First-principles data

vdW-DF-cx run on orthorhombic indium orthovanadate finished: elastic stiffness c33 = 141 GPa, elastic stiffness c44 = 44.0 GPa, elastic stiffness c66 = 34.1 GPa
r²SCAN+D4 run on NaNO2 (space group Imm2) finished: elastic stiffness c33 = 74.9 GPa, elastic stiffness c44 = 15.7 GPa, elastic stiffness c66 = 10.0 GPa
r²SCAN-L run on B1 chromium(III) nitride finished: lattice parameter a = 4.143 Å [lab value: a = 4.14 Å (X-ray diffraction)]
r²SCAN+D3 run on Rb3Nb2AsSe11 (space group Cc) finished: lattice parameter a = 15.106 Å, length of lattice vector b = 13.227 Å, lattice parameter c = 10.042 Å, crystallographic angle β = 99.98 degrees
revPBE run on hexagonal close-packed titanium finished: longitudinal velocity of sound = 6.18 km s⁻¹, transverse sound velocity = 3.27 km s⁻¹, Debye temperature = 417 K [lab value: longitudinal speed of sound 6.07 km/s (polycrystal, 295 K), transverse speed of sound 3182 m/s (293 K), Debye temperature 420 K (low-temperature value)]
AM05 run on chalcopyrite zinc tin diphosphide finished: rigidity modulus μ of the isotropic aggregate = 41.4 GPa, Young's modulus (isotropic average) = 104 GPa, isotropic Poisson ratio ν = 0.256, elastic stiffness c11 = 107 GPa, elastic stiffness c12 = 52.6 GPa, elastic stiffness c13 = 52.4 GPa
DFT (PBE) run on Be3Al2Si6O18 beryl finished: ΔEf = -2.81 eV atom⁻¹ [lab value: formation enthalpy -9007 kJ/mol, or -3.2188 eV/atom (beryl, 298 K)]
DFT (r2SCAN) run on cubic caesium lead chloride finished: lattice parameter a = 5.673 Å [lab value: a = 5.605 Å (perovskite, high-temperature form, above 47 C)]
PBE+D3 run on (NH4)6Sb4(SO4)3F12 (space group P3) finished: lattice parameter a = 17.162 Å, lattice parameter c = 7.536 Å [lab value: a = 16.993, c = 7.514 Å (trigonal, single crystal, 153 K, X-ray diffraction)]
PBE0 run on half-Heusler zirconium nickel stannide finished: ΔEf = -0.81 eV atom⁻¹
r²SCANh run on orthorhombic perovskite lanthanum gallium oxide (remark: of the electrons alone, at long wavelengths) finished: optical index n = 2.10, birefringence Δn = 0.0341
HSE06+D3 run on A15 Nb3Ir finished: lattice parameter a = 5.061 Å [lab value: a = 5.135 Å (A15)]